Computed values

Crystal & Space group & System & Method & Remark & Highest Γ-point phonon frequency [cm-1] & observed \\
\hline
RuNi & P4/mmm & on the lattice of RuIr & DFT (PBE) & without LO-TO splitting & 137 & - \\
O$_{2}$SnZn & P2$_{1}$/m & - & DFT-LDA & without LO-TO splitting & 596 & - \\
CdI2-type PdTe$_{2}$ & - & - & MACE-MPA-0 (machine-learned potential) & without LO-TO splitting & 154 & - \\
AlGa$_{3}$N$_{6}$Y$_{2}$ & P3m1 & - & PET-OMat-S (machine-learned potential) & without LO-TO splitting & 641 & - \\
B1 NSc & - & under biaxial strain of +0.8% in the (001) plane & DFT (PBEsol) & without LO-TO splitting & 320 & NSc (Fm-3m): highest zone-centre phonon 340.7 cm⁻¹ (film, spectroscopic ellipsometry) \\
ordered In$_{0.5}$Ga$_{0.5}$Sb & P3m1 & shear strain of +3% between the [11$\bar{2}$0] and [1$\bar{1}$00] directions & DFT (PBEsol) & without LO-TO splitting & 204 & - \\
InN & - & +3% strain applied along the [0001] axis & DFT (r2SCAN) & without LO-TO splitting & 558 & InN (F-43m): highest zone-centre phonon 457 cm⁻¹ (film, Raman scattering) \\
HgMg$_{3}$STe$_{3}$ & Pmm2 & - & PET-OMat-S (machine-learned potential) & without LO-TO splitting & 328 & - \\
B2 MgPd & - & +2% strain applied along the [001] axis & AM05 & without LO-TO splitting & 256 & - \\
R8 Si & R$\bar{3}$ & - & DFT (PBE) & without LO-TO splitting & 470 & Si (diamond cubic, Fd-3m): highest zone-centre phonon 520 cm⁻¹ (single crystal, micro-Raman) \\
CdCo$_{3}$O$_{4}$ & Pm & - & CHGNet 0.3.0 (machine-learned potential) & not the ground state; without LO-TO splitting & 410 & - \\
L12 Ag3Au & Pm-3m & - & MACE-MPA-0 (machine-learned potential) & without LO-TO splitting & 144 & - \\